Simulation summary

Calculations on Ba$_2$AgCuO$_4$ (#139) with DFT-r2SCAN yield a calculated density of 6.63 g/cc, a cohesive energy of the solid of 4.51 eV/atom and a density of states at the Fermi energy of 0.172 per eV per atom.

With r2SCAN+rVV10, we obtain for RbNaTeCl6 (P312) a heat of formation of -1.4 eV/atom.

Calculations on ThAuGe (P3m1) with linear response in PBEsol yield an EPC constant λ of 0.78.

With HSE06+D3, we obtain for α-SnO (#129) a calculated energy gap of 0.0 eV. In experiments on SnO (P4/nmm), the band gap is 0.7 eV (indirect, approximate).

Calculations on frohbergite (FeTe$_2$) with DFT-r2SCAN yield an average volume per atom of 21 A^3/atom. Experimentally, FeTe2 (Pnnm) has a volume of 21.44 Å³/atom (diffraction).

With DFT-HSE06, we obtain for NaSnI3 (R3c) a calculated minimum direct band gap of 1.93 eV.

Calculations on Heusler MgPd$_2$In with DFT-PBEsol yield an average volume per atom of 16 A^3/atom.

With DFT-r2SCAN, we obtain for NaSbO$_2$ (#15) a m$_e$* of 0.42 m₀.

Calculations on Cs$_2$TeI$_4$ (#123) with r2SCAN+rVV10 yield an average volume per atom of 51 A^3/atom.

With DFT-r2SCAN, we obtain for osbornite (TiN) a volumetric lattice heat capacity at 298 K from r²SCAN harmonic phonons of 3.21 MJ/(m³·K).

Calculations on NaAlF$_4$ (#62) with DFT-r2SCAN (remark: without LO-TO splitting) yield a highest phonon wavenumber at q = 0 (without LO–TO splitting) of 745 cm^-1.

With DFT-r2SCAN, we obtain for YCoNiB$_2$ (#119) an average volume per atom of 12 A^3/atom.

With Boltzmann equation in PET-MAD, on a structure that the potential relaxed and DFT didn't, we obtain for CaMgPt$_2$O$_6$ (#12) (temperature: 300) a relative coherence contribution to the lattice thermal conductivity at room temperature (BTE, machine-learned potential) of 1 %, a relative contribution of four-phonon processes to the scattering of heat-carrying modes at room temperature, from the Boltzmann transport equation with a machine-learned potential of 5 % and a κ-weighted median phonon MFP (MLIP, BTE, 300 K) of 49.5 nm.

Calculations on Rb2CdO2 (Pbcn) (temperature: 300) with DFT-r2SCAN yield a lattice contribution to the thermal conductivity at room temperature, maximized over direction (Boltzmann equation, r2SCAN functional) of 1.60 W/(m·K), a direction-averaged phonon thermal conductivity of the isotopically pure crystal at room temperature from the Boltzmann transport equation with r2SCAN of 1.24 W/(m·K), a fractional four-phonon contribution to the inverse lifetime of heat-carrying phonons at room temperature from Boltzmann transport theory at the r2SCAN level of 10 % and a phonon mean free path at which the normalized cumulative κ$_L$ reaches 0.5 (BTE with r2SCAN, T = 300 K) of 8.7 nm.

With DFT-r2SCAN, we obtain for Hg$_2$W$_2$O$_7$ (#2) a heat of formation of -1.8 eV/atom.

With DFT-r2SCAN, we obtain for YGaS2 (R3m) a total magnetic moment per atom of 0.0 Bohr magnetons per atom.

Calculations on PtSi4As2 (Cm) with r2SCAN+rVV10 yield a heat of formation of -0.2 eV/atom.

With a model fitted to full electron-phonon transport (PBEsol, on bands fitted to HSE06's, with spin-orbit coupling), we obtain for BeICl (#137) (carriers: holes) a peak directionally averaged thermoelectric power factor for holes, predicted by a model fit to full matrix elements of 6.9 μW/(cm K²).

With DFT-r2SCAN, we obtain for Hg$_2$SeCl$_2$ (#119) a total magnetic moment per atom of 0.0 Bohr magnetons per atom.

With DFT-r2SCAN, we obtain for K$_2$Ga$_2$As$_2$O$_7$ (#44) an average volume per atom of 18 A^3/atom.

With a calculation of effective masses (r2SCAN on HSE06+D3's structure, without spin-orbit coupling), we obtain for LiBaSb (#62) an average hole effective mass of 0.51 m₀, an electron density-of-states effective mass of 0.57 m₀, a lightest principal electron mass of 0.32 m₀, a m*$_e$ along the heaviest axis of 0.98 m₀, a vertical energy gap from the conduction band edge to the next band up of 0.45 eV and a hole density-of-states effective mass of 0.76 m₀.

Calculations on TaB (#62) with PBEsol, fully quasi-harmonic yield a direction-averaged CLTE (PBEsol, full QHA, T = 300 K) of 5.0 10⁻⁶/K.

With r2SCAN, of the electrons alone, we obtain for Cs$_8$Hf$_4$AsF$_{21}$ (#156) a refractive index of 1.641 and a birefringence Δn of 0.218.

With anisotropic Eliashberg theory in PBEsol, we obtain for Li$_2$TiZn$_3$ (#123) an anisotropic Eliashberg T$_c$ of 0.7 K.

With r2SCAN+rVV10, we obtain for InSnBr$_3$ (#63) a calculated E$_P$ at the smallest direct gap of 0.71 eV.

Calculations on ReTc$_3$ (#221) with DFT-r2SCAN yield a calculated density of 13.84 g/cc, a signed distance to the hull of all other phases (positive above) of 63 meV/atom, a cohesive energy of the solid of 6.52 eV/atom and a density of states at the Fermi energy of 0.99 per eV per atom.

Calculations on YNiAl$_2$ (#63) with DFT-r2SCAN yield a bandwidth of hyperbolic dispersion of 0.00 eV, a CIE 1976 a,b chroma of 4, a lightness L* of 78, an a* of -2, a b* of 3 and a minimum ħω_p over polarizations of 3.07 eV.

With the Bethe-Salpeter equation (on r2SCAN's bands), we obtain for Nb$_2$NF$_7$ (#12) a Bethe-Salpeter binding energy E$_b$ of the first singlet exciton of 2.682 eV, a first bright exciton energy above S$_1$ of 1541 meV, an energy of the first non-dark singlet exciton relative to the lowest singlet of 1008 meV, a total oscillator strength of the first bright excitonic transition of 3.17 per nm³, a f$_{osc}$ (first bright exciton, optimal polarization) of 9.5 per nm³ and an E(S$_1$) − E(T$_1$) of 352.0 meV.

With r2SCAN+rVV10, we obtain for Mn$_2$PbAs$_2$ (#164) a calculated density of 6.92 g/cc, a signed distance to the hull of all other phases (positive above) of 57 meV/atom and a cohesive energy of the solid of 3.54 eV/atom.

Calculations on CsAlH$_4$ (#141) with DFT-r2SCAN yield a total magnetic moment per atom of 0.0 Bohr magnetons per atom.

Calculations on Hg$_3$Ge$_3$Si$_5$O$_{17}$ (#1) with an optimally tuned hybrid (PBE-based, with a spin-orbit correction) yield a calculated E$_g$,dir − E$_g$,fund (OT hybrid functional) of 0.00 eV.

With r2SCAN+rVV10, we obtain for SnGe$_3$Te$_4$ (#160) a calculated density of 6.10 g/cc, a signed distance to the hull of all other phases (positive above) of 38 meV/atom and a cohesive energy of the solid of 3.29 eV/atom.